FeOHCl2 in P1, #1 by r²SCAN+rVV10 => atomic volume 16.6 Å3/atom
NiMnVO5 in C2/c, #15 by DFT-r2SCAN => heat of formation -2.06 eV per atom
Co3Fe8O16 in P2/m, #10 by r²SCAN+U => net magnetic moment μ 0.56 μB per atom
CsLaSe2 in R-3m, #166 by DFT-r2SCAN => heat of formation -2.09 eV per atom
Ni2Mn3O8 in P-1 by r²SCAN+U => theoretical energy gap 1.43 eV
CoMnO(AsO4) in C2/c, #15 by r²SCAN+U => mass density 4.76 g/cm^3
Eu2ZnH4Br2 in C2/c, #15 by DFT-r2SCAN => atomic volume 17.8 Å3/atom
VIBr2 in Ama2, #40 by r²SCAN+rVV10 (remark: the magnetic order is undecided) => net magnetic moment μ 0.50 μB per atom
RbNb2WRe3Te6 in Pm, #6 by DFT-r2SCAN => incompressibility 21 GPa
Cs2RbAu(N3)2 in C2/m by r²SCAN+rVV10 => heat of formation -0.24 eV per atom
ZrMn6Ge6 in Immm, #71 by DFT-r2SCAN => maximum local magnetic moment 2.50 μ_B, magnetization 0.86 T, absolute value of the spin polarization at EF 8 %, energy gain of the FM state over the most stable alternative spin configuration 30 meV per magnetic atom; vs lab value: ZrMn6Ge6 (P6/mmm): ordered moment = 2.06 μB (for Mn, 300 K, neutron powder diffraction)
γ-Nb4N3 in I4/mmm by r²SCAN+rVV10 => heat of formation -1.20 eV per atom
Ti3NbAl2 in P-3m1, #164 by DFT-r2SCAN => net magnetic moment μ 0.03 μB per atom
lanthanum hexaboride in Pm-3m, #221 by DFT-r2SCAN => mass density 4.72 g/cm^3, decomposition energy ΔEd (compound minus competing phases) -183 meV atom⁻¹, E_coh per atom 6.50 eV per atom, N(EF) 0.11 per eV per atom; vs lab value: density = 4.76 g/cm³ (cubic, 298 K), cohesive energy = 6.249 eV per atom (atomisation enthalpy at 298 K, laser-induced fluorescence)
Fe8O9 in R-3, #148 by r²SCAN+U => atomic volume 10.7 Å3/atom
Li8Ni15Sn4O27 in P1, #1 by r²SCAN+U => theoretical energy gap 2.38 eV
Cu2SeS3 in P2_1, #4 by DFT-HSE06 => theoretical energy gap 0.00 eV
Sr3Sc2O5Cl2 in I4/mmm by DFT-HSE06 => atomic volume 16.7 Å3/atom
YHSe in P6_3/mmc, #194 by DFT-PBE => atomic volume 16.8 Å3/atom
Li5Ni2NbO8 in P2/c, #13 by DFT-r2SCAN => mass density 4.42 g/cm^3, decomposition energy ΔEd (compound minus competing phases) 17 meV atom⁻¹, E_coh per atom 4.97 eV per atom
Ba2TiGeO6 in Fm-3m, #225 by DFT-r2SCAN => atomic volume 12.3 Å3/atom
SrCaMn2P4 in Amm2, #38 by DFT-r2SCAN => maximum local magnetic moment 3.64 μ_B, magnetization 0.00 T, energy gain of the FM state over the most stable alternative spin configuration -514 meV per magnetic atom
zirconium(IV) iodide in C2/c, #15 by diffusion Monte Carlo on cohesion (with LDA's fixed nodes) => E_coh (DMC) 3.34 eV per atom; vs lab value: ZrI4 (phase not stated): cohesive energy = 3.13 eV per atom (heats of formation)
MgZnC in F-43m by AFQMC on cohesion (against r²SCAN) => AFQMC correction to the cohesive energy -0.12 eV per atom